Task: estimate the DFT-PBEsol result for the (111) facet of RuGe2 in Fm-3m, No. 225 (13.5 Å thick film).
Answer: electronic density of states near the Fermi level (within about 0.2 eV) 0.647 states/eV per atom

Task: estimate the DFT-PBEsol result for In6PN5 in P31m.
Answer: unit-cell parameter a 6.293 Å, lattice constant c 5.888 Å, D_calc 6.496 g/cm3, average nearest-neighbor distance ⟨dNN⟩ 2.186 Å and shortest interatomic distance d_min 2.136 Å

Task: estimate the DFT (LDA) result for a neutral Se vacancy defect (site 2 of 5) in Ga8Se5S3 in Cm, No. 8 (simulation box of 32 atoms).
Answer: calculated largest Eg near the Fermi energy 0.257 eV and calculated occupied-unoccupied gap 0.257 eV

Task: estimate the DFT (r2SCAN) result for the (001) facet of rock-salt YbS (8.5 Å thick film) (remark: doubtful).
Answer: calculated E_gap 0.00 eV
Measurements on bulk YbS (Fm-3m) find a band gap of 1.3 eV.

Task: estimate the DFT-PBE result for Mg at the Al position (site 2 of 4) in kyanite (Al2SiO5) (1 out of 8).
Answer: unit-cell parameter a 5.688 Å, lattice parameter b 7.243 Å, lattice constant c 7.988 Å, ⟨dNN⟩ (dopant site, 6-fold coordination) 2.050 Å and ΔV/V (per-atom volumes) 1.933 %

Task: estimate the DFT-PBEsol result for WIrO4 in Cmmm.
Answer: electronic density of states near the Fermi level (within about 0.2 eV) 0.269 states/eV per atom, isotropic shear modulus μ (Hill approximation) 92.40 GPa, VRH-averaged elastic modulus E 250.8 GPa, Poisson's ratio (Voigt–Reuss–Hill average) 0.357, longitudinal wave velocity of the polycrystalline aggregate 6.130 km/s and polycrystalline shear wave velocity 2.888 km/s

Task: estimate the optB86b-vdW result for Na5C3N6 in Im-3m, No. 229 (remark: doubtful).
Answer: electronic density of states near the Fermi level (within about 0.4 eV) 0.363 states/eV per atom

Q: What does DFT (r2SCAN) give for Y at the Ba position (next to 6 Al, 7 Ba, 2 Bi and 1 In) in Ba10InAl10Bi in Pmm2, No. 25 (dopant: Y, 5%)?
A: The electronic density of states near the Fermi level (within about 0.4 eV) is 0.462 states/eV per atom.